Computed values

HfZr$_{2}$CN$_{2}$ in P3m1, no. 156, 4 GPa
functional: MACE-MPA-0 (machine-learned potential)
volume per atom: 12.1 Å³ per atom

Nb-W compound NbW$_{6}$ in C2/m, no. 12, ε$_{biax}$ = +2% in the (001) plane
functional: GFN1-xTB (tight binding)
volume per atom: 17.2 Å³ per atom

SiC in Pm
functional: PBEsol
volume per atom: 10.5 Å³ per atom
experiment: SiC (R3m): volume = 10.33 Å³/atom (diffraction)

HfCu in P-6m2
functional: PBEsol
volume per atom: 17.0 Å³ per atom

Nb$_{2}$CN in R$\bar{3}$m, no. 166, -0.8% uniaxial strain parallel to [0001]
functional: PBEsol
volume per atom: 11.0 Å³ per atom

ordered AlP$_{0.25}$As$_{0.5}$Sb$_{0.25}$ in Cm, no. 8
functional: r2SCAN
volume per atom: 23.8 Å³ per atom

orthorhombic tridymite (SiO2) in C2221
functional: r2SCAN
volume per atom: 14.9 Å³ per atom
experiment: volume = 15.08 Å³/atom (diffraction)

Pt$_{6}$Ge$_{2}$Si in P$\bar{6}$2m, no. 189, +2% uniaxial strain parallel to [1$\bar{1}$00]
functional: SevenNet-0 (machine-learned potential)
volume per atom: 15.7 Å³ per atom

AgGaSeTe in Cc, no. 9, ε$_{biax}$ = -2.4% in the (001) plane
functional: PBEsol
volume per atom: 26.5 Å³ per atom

CaSn2ZnO4 in I4mm, -2% biaxial strain in the (001) plane
functional: PET-OMAD-S+D3(BJ) (machine-learned potential)
volume per atom: 16.4 Å³ per atom

GeSiO$_{3}$ in R$\bar{3}$, no. 148
functional: LDA
volume per atom: 11.6 Å³ per atom

MnGa4 in Im-3m, +3% uniaxial strain along [111]
functional: SevenNet-0 (machine-learned potential)
volume per atom: 17.8 Å³ per atom

GaB3N3P in Pmm2
functional: PET-OMat-S+D3(BJ) (machine-learned potential)
volume per atom: 11.9 Å³ per atom

Fe$_{2}$GeS$_{2}$Se in Pc, no. 7, -1.6% uniaxial strain parallel to [001]
functional: PET-OMAD-S (machine-learned potential)
volume per atom: 13.9 Å³ per atom

Co3Ni2Si10 in R-3m
functional: PET-OMat-S (machine-learned potential)
volume per atom: 12.9 Å³ per atom

SiAs$_{2}$CSe$_{5}$ in P3m1, no. 156
functional: LDA
volume per atom: 18.8 Å³ per atom

enargite-type copper selenophosphate, ε$_{biax}$ = +1% in the (100) plane
functional: r2SCAN
volume per atom: 20.6 Å³ per atom
experiment: unstrained Cu3PSe4 (Pmn21): volume = 20.39 Å³/atom (diffraction)

InSb$_{3}$Se$_{6}$ in R3m, no. 160
functional: PBE+D3(BJ)
volume per atom: 26.0 Å³ per atom

CSi$_{3}$O$_{8}$ in C2, no. 5
functional: SevenNet-l3i5+D3(BJ) (machine-learned potential)
volume per atom: 11.7 Å³ per atom

In2GaP3 in I-4m2
functional: PBEsol
volume per atom: 23.5 Å³ per atom

CdHgTe2 in P-4m2, -1% uniaxial strain along [100]
functional: PBEsol
volume per atom: 34.3 Å³ per atom

yttrium trifluoride (YF$_{3}$) in Pm$\bar{3}$m, no. 221
functional: PBE
volume per atom: 20.9 Å³ per atom
experiment: YF3 (Pnma): volume = 11.96 Å³/atom (diffraction)

chromium diselenide (CrSe$_{2}$) in P$\bar{3}$m1, no. 164, +1% uniaxial strain parallel to [11$\bar{2}$0]
functional: rVV10
volume per atom: 20.9 Å³ per atom

Fe-Co-Ni compound FeCoNi$_{6}$ in P4/mmm, no. 123
functional: PBEsol
volume per atom: 10.5 Å³ per atom

Hf$_{3}$SnO$_{8}$ (hafnium tin oxide) in C2/c, no. 15
functional: LDA
volume per atom: 10.7 Å³ per atom

CrFeP$_{2}$O$_{8}$ in P2$_{1}$/m, no. 11
functional: PBE+U
volume per atom: 11.6 Å³ per atom

SnPtS4 in P-3m1
functional: PBE+D3(BJ)
volume per atom: 20.1 Å³ per atom

Au3Ag3Sn2 in Pm
functional: PET-OMat-S (machine-learned potential)
volume per atom: 20.0 Å³ per atom

InBN$_{2}$ in Pmm2, no. 25
functional: r²SCAN+rVV10
volume per atom: 12.3 Å³ per atom

Nb2CAs MAX phase in P63/mmc, +1.5% biaxial strain in the (0001) plane
functional: PBEsol
volume per atom: 14.3 Å³ per atom

lead(IV) bromide (PbBr$_{4}$) in P$\bar{4}$3m, no. 215
functional: LDA
volume per atom: 31.4 Å³ per atom

ordered W$_{0.5}$Mo$_{0.5}$ in R$\bar{3}$m, no. 166, 3 GPa
functional: PET-OMAD-S (machine-learned potential)
volume per atom: 15.8 Å³ per atom